Simulation summary

| Compound | Space group | Case | Method | Remark | Result | experiment |
|---|---|---|---|---|---|---|
| rhombohedral YPt₄Ga₂Al | R-3m, no. 166 | Si_{Al}, substituted fraction x = 1/4 | GGA-PBEsol | - | DOS near E_F (about ±0.4 eV) 0.298 states/eV per atom | - |
| monoclinic MgTiNb₂O₈ | C2, no. 5 | V_{O}⁰ (site 4 of 4), 24 atoms per supercell, pure elements as reference | r2SCAN meta-GGA | - | formation energy 5.32 eV | - |
| IrPb4 | P4/nbm | - | PET-MAD-S 1.6 (machine-learned potential) | - | atomic volume 27.0 Å^3/atom | - |
| hexagonal ZrPtGe | P6₃mc, no. 186 | - | r²SCAN+SOC | - | DOS near E_F (about ±0.4 eV) 0.240 states/eV per atom | - |
| trigonal SrBi₂O₆ | P-31m, no. 162 | S_{O}, substituted fraction x = 1/18 | r2SCAN meta-GGA | - | unit cell dimension a 5.611 angstrom; c-axis lattice parameter 5.463 angstrom; average bond length at the dopant site (2 nearest neighbors) 2.522 angstrom; volume change per atom 3.299 % | - |
| wolframite-type nickel molybdate | - | Co_{Mo}, substituted fraction x = 1/4 | r2SCAN meta-GGA | - | calculated largest spacing between adjacent energy levels near the Fermi level 0.320 eV; calculated energy gap between occupied and unoccupied states 0.000 eV | undoped NiMoO4 (P2/c): band gap 1.7 eV (polycrystal, 295 K, optical reflectance edge) |
| monoclinic MgAu₆Zn₅ | C2/m, no. 12 | Nᵢ⁰, 24 atoms per supercell, pure elements as reference | PET-OMAD-S (machine-learned potential) | - | formation energy 2.04 eV | - |
| monoclinic V₁₁Ir | C2/m, no. 12 | Vac_{V}⁰ (site 4 of 5), 24-atom host supercell | GGA-PBEsol | doubtful: it relaxed to a cell whose proportions differ from the given one's by over 8% | DOS near E_F (about ±0.4 eV) 1.277 states/eV per atom | - |
| monoclinic CaOBr | C2/m, no. 12 | 2D sheet, number of layers: 1 | rVV10 | - | E_vac − E_VBM 7.45 eV | - |
| B11 TiAg | - | Ni_{Ag}, with 6.25% nickel | GGA-PBEsol | - | DOS near E_F (about ±0.4 eV) 0.585 states/eV per atom | - |
| trigonal MoP (molybdenum phosphide) | P3m1, no. 156 | Pb_{Mo}, substituted fraction x = 1/18 | r2SCAN meta-GGA | - | DOS near E_F (about ±0.4 eV) 0.418 states/eV per atom | - |
| orthorhombic In₃GaP₂Sb₂ | Amm2, no. 38 | - | GGA-PBEsol | - | G_H 26.76 GPa; Young's modulus E in the Hill approximation 68.99 GPa; maximum phonon frequency at Γ (simulation cell) 300.8 cm⁻¹; VRH Poisson's ratio 0.289; Vickers hardness (empirical model) 4.041 GPa; longitudinal wave velocity of the polycrystalline aggregate 4.136 km s⁻¹ | - |